According to r²SCAN+rVV10, a substitutional indium impurity at the tin site in SnGe3SeTe3 (Pm, monoclinic) (site fraction 1/4) has a unit-cell edge length a of 4.687 Å, a unit-cell parameter b of 4.091 Å, a c-axis length of 11.64 Å, a mean dopant–neighbour distance over the 3 closest atoms of 2.983 Å and a ΔV/V (per-atom volumes) of -0.712 %.
According to r2SCAN, In2Ga5GeP2Sb6 (Cm) (middle pair) has a unit-cell edge length a of 12.27 Å, a unit-cell parameter b of 17.16 Å, a c-axis length of 10.44 Å and a shortest Ge···Ge pair distance d_min of 4.971 Å.
At the r2SCAN level, a substitutional arsenic impurity at the gallium site in Mo2Ga2C (P63/mmc, hexagonal) (site fraction 1/16) shows a unit-cell edge length a of 3.063 Å, a c-axis length of 17.82 Å, a mean dopant–neighbour distance over the 10 closest atoms of 2.871 Å and a ΔV/V (per-atom volumes) of 0.416 %.
At the r2SCAN level, a substitutional indium impurity at the titanium site in SrTiF6 (Fm-3m, cubic) (site fraction 1/4) shows a unit-cell edge length a of 8.669 Å, a mean dopant–neighbour distance over the 6 closest atoms of 2.034 Å and a ΔV/V (per-atom volumes) of 3.113 %.
At the r²SCAN+D3(BJ) level, Bi substituting for Ti (next to 3 S and 3 Se) in Ti2Pt3S5Se5 (P1) (1 in 4) shows a unit-cell edge length a of 3.637 Å, a unit-cell parameter b of 8.286 Å, a c-axis length of 11.20 Å, a mean dopant–neighbour distance over the 6 closest atoms of 2.744 Å and a ΔV/V (per-atom volumes) of 2.299 %.
According to r2SCAN, Pd substituting for Sc (site 1 of 2) in Sc2S3 (Fddd) (1 in 16) has a unit-cell edge length a of 7.421 Å, a unit-cell parameter b of 10.37 Å, a c-axis length of 22.07 Å, a mean dopant–neighbour distance over the 6 closest atoms of 2.516 Å and a ΔV/V (per-atom volumes) of -0.568 %.
At the r2SCAN level, Co substituting for Cu (site 1 of 2) in Cu3AsS4 (I-42m) (1 in 15) shows a unit-cell edge length a of 5.282 Å, a c-axis length of 10.40 Å, a mean dopant–neighbour distance over the 4 closest atoms of 2.124 Å and a ΔV/V (per-atom volumes) of 0.126 %.
At the r2SCAN level, NbPdSi (Pnma, orthorhombic) shows a unit-cell edge length a of 6.462 Å, a unit-cell parameter b of 3.753 Å, a c-axis length of 7.452 Å, a mass density of 8.358 g/cm3, an average nearest-neighbor distance of 2.509 Å and a smallest interatomic separation of 2.418 Å. When NbPdSi (Pnma) is measured, a = 6.43, b = 3.767, c = 7.444 Å (Guinier powder X-ray diffraction, on the paper's own axes).